## MgAl3Te4I (P3m1, #156), carriers: electrons
HSE06 with spin-orbit coupling where it matters results
electron band mass: 0.42 m_0

## LiYAg2P2 (P-3m1, #164)
r²SCAN+rVV10 results
electron band mass: 0.23 m_0

## LiSrAs (P6_3/mmc, #194)
r²SCAN+rVV10 results
electron band mass: 0.45 m_0

## BiAsO4 (I41/amd)
DFT-r2SCAN results
electron band mass: 1.30 m_0

## β-NaFeO2-type MgSiN2
DFT-r2SCAN results
electron band mass: 0.37 m_0

## Y2WO6 (P2/c)
DFT-r2SCAN results
electron band mass: 5.53 m_0

## AcCdSnH (P3m1, #156)
r²SCAN+rVV10 results
electron band mass: 0.23 m_0

## CsAg3Se2 (C2/m, #12)
r²SCAN+rVV10 results
electron band mass: 0.21 m_0

## scheelite-type YVO4 (I41/a)
DFT-r2SCAN results
electron band mass: 3.79 m_0

## CaGa2GeO6 (P21/c)
DFT-r2SCAN results
electron band mass: 0.35 m_0

## In3VSe4 (I-43m)
DFT-r2SCAN results
electron band mass: 1.66 m_0

## KSnSb (P6_3mc, #186)
DFT-r2SCAN results
electron band mass: 0.18 m_0

## HgReO4 (P-1, #2)
r²SCAN+rVV10 results
electron band mass: 1.61 m_0

## Se2S (C2, #5)
DFT-r2SCAN results
electron band mass: 0.26 m_0

## OsSb2 (Pnnm, #58)
r²SCAN+rVV10 results
electron band mass: 0.66 m_0

## Rb2AgAsCl6 (Fm-3m, #225)
DFT-r2SCAN results
electron band mass: 0.35 m_0

## TlCrSn2S6 (P-31m, #162)
r²SCAN+rVV10 results
electron band mass: 0.86 m_0

## wurtzite ZnO (P6_3mc, #186)
HSE06 with spin-orbit coupling where it matters results
electron band mass: 0.26 m_0
experiment: electron mass 0.28 m_e (density-of-states)

## NaCuO2 (C2/m, #12)
DFT-r2SCAN results
electron band mass: 0.92 m_0

## Tl3SbS3 (R3m, #160)
DFT-r2SCAN results
electron band mass: 0.58 m_0
experiment: electron mass 0.12 m_e (10 K, from exciton line shapes in wavelength-modulated reflection)

## Hg2WO4 (C2/c, #15)
r²SCAN+rVV10 results
electron band mass: 0.53 m_0

## CdGeSiO5 (C2/c, #15)
DFT-r2SCAN results
electron band mass: 0.33 m_0

## ZnGa2Se4 (P-42m)
r²SCAN+rVV10 results
electron band mass: 0.18 m_0

## CaLa2Te4 (I-42d, #122)
r²SCAN+rVV10 results
electron band mass: 0.60 m_0

## KCuMnSe2 (I-4m2, #119)
r²SCAN+rVV10 results
electron band mass: 0.35 m_0

## CuScS2 (P3m1, #156)
DFT-r2SCAN results
electron band mass: 0.90 m_0

## AgSbS2 (C2/c, #15)
DFT-r2SCAN results
electron band mass: 0.36 m_0

## KMn4As3 (R-3m, #166)
r²SCAN+rVV10 results
electron band mass: 4.84 m_0

## FeIn2GaSe4 (P1, #1)
r²SCAN+rVV10 results
electron band mass: 2.73 m_0

## Zn2InSbO6 (R3, #146)
DFT-r2SCAN results
electron band mass: 0.24 m_0

## K2RuSnH6 (Fm-3m, #225)
DFT-r2SCAN results
electron band mass: 0.30 m_0

## Ga3AsP2 (Imm2, #44)
DFT-r2SCAN results
electron band mass: 0.30 m_0